[r²SCAN] intermetallic HfAu2Zn, thin film exposing the (110) face, thickness of about 9 Å, with substitution of the outermost Hf by Sc: computed band-gap energy = 0.00 eV
[HSE] MgNi2P2 (I4/mmm), (100) surface, 11.5 Å film: computed band-gap energy = 0.00 eV
[HSE] Ti2N2O (Cmc21): computed band-gap energy = 3.24 eV
[HSE] intermetallic YCu4Zn2 (101) (I4/mmm), 3.9 Å thin film: computed band-gap energy = 0.00 eV
[r²SCAN] chalcopyrite cadmium silicon arsenide: computed band-gap energy = 1.09 eV; vs observed: band gap 1.55 eV
[OFR2] intermetallic Hf2Ta3 (001) (C2/m), 14.5 Å thin film: computed band-gap energy = 0.00 eV
[MS-PBEl] TaMo3CN (Imm2): computed band-gap energy = 0.00 eV
[GGA-PBEsol] Zn5S2SeTe2 (11-20) (R3m), 8.1 Å thin film: computed band-gap energy = 1.97 eV
[HSE] titanium nickel silicide Ti2Ni3Si4 (Cmce): computed band-gap energy = 0.00 eV
[r2SCAN+SOC] La2Cu2GeSn (P-6m2), (11-20) surface, 8.8 Å film: computed band-gap energy = 0.00 eV
[HSE] Ca4CoNi3O4 (Fmmm): computed band-gap energy = 0.00 eV
[r2SCAN+D3(BJ)] niobium tetrafluoride (NbF4) (I4/mmm), isolated sheet, 3-layer stack: computed band-gap energy = 0.00 eV
[r²SCAN] lithium aluminum gallium oxide Li3AlGa2O6 (Cm), (010) surface, 9.2 Å thin film: computed band-gap energy = 2.48 eV
[WC] intermetallic SrCd2 (110) (Imma), 6.4 Å thin film: computed band-gap energy = 0.00 eV
[HSE] VIrGa, (10-10) film, about 12 Å thick (on the ordered crystal's own axes): computed band-gap energy = 0.00 eV
[HISS] scandium cobalt aluminum germanide Sc2CoAl4Ge2 (I4/mmm): computed band-gap energy = 0.00 eV
[HSE] Sn3PbO8 (Pm): computed band-gap energy = 1.84 eV
[GGA-PBEsol] intermetallic SrGa5 (P6/mmm): computed band-gap energy = 0.00 eV
[HSE] zirconium germanide ZrGe3 (Cmcm), (001) surface, 5.7 Å thin film: computed band-gap energy = 0.00 eV
[HSE] Cd3SSe2 (10-10) (P63mc), 7.3 Å thin film: computed band-gap energy = 2.22 eV
[r2SCAN+SOC] Ba8AuIn2 (C2/m): computed band-gap energy = 0.00 eV
[HSE] NiAu6Cu5 (Immm), (001) surface, 11.9 Å film: computed band-gap energy = 0.00 eV
[r2SCAN+SOC] intermetallic LaAu2ZnGa (100) (I-4m2), 8.6 Å thin film: computed band-gap energy = 0.00 eV
[HSE12] PdGeS3 (Cmc21), isolated sheet, 2-layer stack: computed band-gap energy = 2.17 eV
[HSE] palladium tin phosphide Pd7SnP2 (Fmmm), (110) surface, 4.0 Å thin film: computed band-gap energy = 0.00 eV
[HSE] Pt8Al, (100) film, about 8 Å thick ({110} on the underlying cubic axes): computed band-gap energy = 0.00 eV
[HSE] intermetallic Ti5VRh6 (Immm): computed band-gap energy = 0.00 eV
[DFT-LDA] potassium mercury tin telluride K2HgSnTe4 (I-42m): computed band-gap energy = 0.41 eV
[optPBE-vdW] intermetallic SrCaAg (100) (I4mm), 9.5 Å thin film: computed band-gap energy = 0.00 eV
[GGA-PBEsol] Y2SiGe2 (C2/m): computed band-gap energy = 0.00 eV
[r²SCAN] Mg2Pd3As2 (C2/m): computed band-gap energy = 0.00 eV
[DFT-LDA] MgCdZnSe3 (P63mc), (10-10) surface, 10.8 Å film: computed band-gap energy = 1.60 eV